tetragonal Cu2MnSbS4 (I-42m, tetragonal) | HSE | highest spin moment of any atom 4.316 Bohr magnetons
(0 0 1)-oriented orthorhombic GdLuO3 surface (Pnma, orthorhombic), 8.4 Å film | HISS | highest spin moment of any atom 6.947 Bohr magnetons
perovskite InCrO3 | optB88-vdW (remark: not the ground state) | highest spin moment of any atom 2.761 Bohr magnetons; vs observed: ordered moment = 2.5 μB (for Cr, 1.5 K, neutron powder diffraction)
monoclinic MnBiS2Br (C2/m, monoclinic) | GGA-PBEsol (remark: not the ground state) | highest spin moment of any atom 4.341 Bohr magnetons
TlCdCrCl6 (P312), (11-20) surface, 9.7 Å film | HSE | highest spin moment of any atom 2.881 Bohr magnetons
LiH2N, neutral H vacancy in a sheet, 48-atom cell | r²SCAN (remark: doubtful: the result may have an error that comes from the set-up or the analysis) | highest spin moment of any atom 0.287 Bohr magnetons
(0 1 0)-oriented monoclinic CaMnF6 surface (C2/m, monoclinic), 8.6 Å film | r2SCAN+rVV10 (remark: doubtful: the result may have an error that comes from the set-up or the analysis) | highest spin moment of any atom 2.548 Bohr magnetons
θ-Al2O3, Al-site Cr (6-fold site), 1 in 12 | GGA-PBEsol (remark: doubtful: differences from other cells or methods may come from unequal k-meshes, smearings or other settings) | highest spin moment of any atom 2.500 Bohr magnetons
Ni4SnSiO8 (F-43m) | TM | highest spin moment of any atom 1.621 Bohr magnetons | energy relative to the composition-weighted average of Ni2SiO4 and Ni2SnO4 in their Fd-3m forms -170.1 meV per atom
(1 1 0)-oriented zircon-type HoPO4 surface, 4.9 Å film | HSE | highest spin moment of any atom 3.947 Bohr magnetons
Zn2PbMnO6 (R3) | HSE | highest spin moment of any atom 2.972 Bohr magnetons
(1 1 0)-oriented cubic Cs2MnCl6 surface (Fm-3m, cubic), 10.7 Å film | HSE | highest spin moment of any atom 3.246 Bohr magnetons
(11-20)-oriented trigonal NaLiCuF6 surface (P312, trigonal), 7.5 Å film | HSE | highest spin moment of any atom 1.303 Bohr magnetons
Ta2O5 (Pmmn), Cr substituting for Ta, 6.25% Cr | r²SCAN (remark: doubtful: differences from other cells or methods may come from unequal k-meshes, smearings or other settings) | highest spin moment of any atom 0.944 Bohr magnetons
(0 0 1)-oriented monoclinic Tl2ReCl2Br4 surface (C2/m, monoclinic), 17.7 Å film | r²SCAN (remark: not the ground state) | highest spin moment of any atom 2.034 Bohr magnetons
triclinic MoNCl3 (P-1, triclinic), neutral Cl-site vacancy (site 4 of 6), 40-atom cell | rVV10 (remark: doubtful: the result may have an error that comes from the set-up or the analysis) | highest spin moment of any atom 0.193 Bohr magnetons